First-principles data

When Ti₄SnO₁₀ [No. 2] is calculated with HSE06, the theoretical smallest direct gap is 3.45 eV and the theoretical band gap including spin-orbit coupling is 3.45 eV. When Cd₄O(PO₄)₂ [No. 14] is calculated with HSE06, the theoretical smallest direct gap is 3.24 eV and the theoretical band gap including spin-orbit coupling is 3.23 eV. We ran HSE06 on α-GaO(OH) [Pnma] and found that its theoretical smallest direct gap is 5.56 eV and its theoretical band gap including spin-orbit coupling is 5.56 eV. As measured, GaO(OH) (Pnma) has a band gap of 4.9 eV (nanostructure, UV-vis absorption). As measured, GaO(OH) (α, orthorhombic, Pnma) has an optical gap of 5.27 eV (direct allowed, sol-gel film on quartz annealed at 300 C, UV-VIS absorption). We ran HSE06 on K₃PO₄ [No. 62] and found that its theoretical smallest direct gap is 6.23 eV. When tri-α-PbO2-type ZnTa₂O₆ is calculated with HSE06, the theoretical smallest direct gap is 5.57 eV and the theoretical band gap including spin-orbit coupling is 5.45 eV. When it is measured, the band gap is 4.36 eV. When BaTiTeO₆ [No. 163] is calculated with HSE06, the theoretical smallest direct gap is 4.29 eV and the theoretical band gap including spin-orbit coupling is 4.29 eV. When Zn3IO6 [R3] is calculated with HSE06, the theoretical smallest direct gap is 3.20 eV and the theoretical band gap including spin-orbit coupling is 2.62 eV. When CaLaFeTaO6 [Pc] is calculated with r²SCAN+U, the theoretical smallest direct gap is 2.58 eV. We ran HSEsol on Ba24Mo8O47S [P1] and found that its theoretical smallest direct gap is 3.03 eV, its theoretical band gap including spin-orbit coupling is 2.96 eV, its crystal density is 6.28 g/cc and its energy above the lowest-energy combination of other phases is 22 meV/atom. When SnWO4 [Pnna] is calculated with HSE06, the theoretical smallest direct gap is 2.15 eV and the theoretical band gap including spin-orbit coupling is 2.05 eV. Experiment gives it a band gap of 1.7 eV (α, approximate). Experiment gives SnWO4 (β (cubic), P213) a band gap of 2.7 eV (direct, approximate). When Cs₄TaAsS₃ [No. 1] is calculated with HSE06+D3, the theoretical smallest direct gap is 2.78 eV and the crystal density is 4.68 g/cc. We ran HSE06 on rhombohedral GeSe [R3m] and found that its theoretical smallest direct gap is 0.69 eV and its theoretical band gap including spin-orbit coupling is 0.60 eV. Experiment gives GeSe (Pnma) a smallest direct gap of 1.15 eV (single crystal, room-temperature absorption). Experiment gives GeSe (orthorhombic, Pnma) a band gap of 1.1 eV (indirect). When BeP₂ [No. 15] is calculated with HSE06, the theoretical smallest direct gap is 1.66 eV. When Ac2GaAlO6 [P4/mmm] is calculated with HSE06, the theoretical smallest direct gap is 5.56 eV. When monoclinic Cu₂GeS₃ is calculated with HSEsol, the theoretical smallest direct gap is 1.38 eV, the crystal density is 4.56 g/cc and the energy above the lowest-energy combination of other phases is -29 meV/atom. Measurements on it find a band gap of 1.59 eV (exciton photoluminescence) and a density of 4.36 g/cm³. We ran HSE06 on half-Heusler NbIrSn and found that its theoretical smallest direct gap is 1.80 eV. We ran HSE06 on FrMgSb [No. 194] and found that its theoretical smallest direct gap is 1.05 eV and its theoretical band gap including spin-orbit coupling is 0.84 eV. We ran HSE06 on NaW₃S₇ [No. 1] and found that its theoretical smallest direct gap is 2.34 eV and its theoretical band gap including spin-orbit coupling is 2.05 eV. We ran r²SCAN+rVV10 on BSe [No. 190] and found that its theoretical smallest direct gap is 2.50 eV. We ran HSE06 on Ag2Nb3O7F3 [Cc] and found that its theoretical smallest direct gap is 3.40 eV and its theoretical band gap including spin-orbit coupling is 3.31 eV. When skippenite (Bi₂TeSe₂) is calculated with HSE06+D3, the theoretical smallest direct gap is 1.04 eV, the theoretical band gap including spin-orbit coupling is 0.11 eV and the crystal density is 8.07 g/cc. Experimentally, it has a density of 7.94 g/cm³ (tetradymite structure, from X-ray cell). Experimentally, Bi2TeSe2 (alloy, R-3m) has a band gap of 0.25 eV (ARPES at 10-80 K). When LiTiV2F15 [P21] is calculated with r²SCAN+U+rVV10, the theoretical smallest direct gap is 2.38 eV. When BeIn₂O₄ [No. 62] is calculated with HSE06, the theoretical smallest direct gap is 3.38 eV and the theoretical band gap including spin-orbit coupling is 3.38 eV. We ran HSE06 on Li₂VO₃(OH) [No. 4] and found that its theoretical smallest direct gap is 4.66 eV.